MgO3Pd (space group P6322) | SevenNet-l3i5 (machine-learned potential) (remark: without LO-TO splitting) | top zone-centre optical mode 555 1/cm
galena (PbS) (space group Fm-3m) | r²SCAN+rVV10 (remark: without LO-TO splitting) | top zone-centre optical mode 62 1/cm; vs experimental value: highest zone-centre phonon = 65.04 cm⁻¹ (300 K, zone-centre TO phonon)
As3Ga2In2N (space group Cm) | GFN1-xTB (tight binding) (remark: without LO-TO splitting) | top zone-centre optical mode 431 1/cm
scheelite SrWO4 (space group I41/a) | PBEsol (remark: without LO-TO splitting) | top zone-centre optical mode 912 1/cm; vs experimental value: highest zone-centre phonon = 921 cm⁻¹ (room-temperature Raman scattering)
LaPdPt4 (space group Cmmm) | r2SCAN (remark: without LO-TO splitting) | top zone-centre optical mode 241 1/cm
Zr5Ru3 (space group P4/mmm), on the lattice of Ti5Ru3 | PBEsol (remark: without LO-TO splitting) | top zone-centre optical mode 306 1/cm
MgLuCuP2 (space group P3m1) | PBEsol (remark: without LO-TO splitting) | top zone-centre optical mode 371 1/cm
TiMo2S5Se (space group P3m1) | r²SCAN+D3(BJ) (remark: without LO-TO splitting) | top zone-centre optical mode 459 1/cm
GaPZr2 (space group R-3m) | BLYP (remark: without LO-TO splitting) | top zone-centre optical mode 332 1/cm
GaTa (space group Cmcm) | PBEsol (remark: without LO-TO splitting) | top zone-centre optical mode 302 1/cm
calcium metagermanate perovskite (space group Pnma) | PBEsol (remark: without LO-TO splitting) | top zone-centre optical mode 751 1/cm
AlGaSe5 (space group I-4) | r2SCAN (remark: without LO-TO splitting) | top zone-centre optical mode 384 1/cm
Cu2InPd3 (space group P-6m2) | PET-OMat-S (machine-learned potential) (remark: without LO-TO splitting) | top zone-centre optical mode 222 1/cm
SrCo2Sn2 (space group I4/mmm) | r2SCAN (remark: without LO-TO splitting) | top zone-centre optical mode 247 1/cm
CdPbSSe (space group P63mc), on the lattice of HgCdSSe | PBEsol (remark: without LO-TO splitting) | top zone-centre optical mode 336 1/cm
LaCoCu2 (space group R3m) | PBEsol (remark: without LO-TO splitting) | top zone-centre optical mode 258 1/cm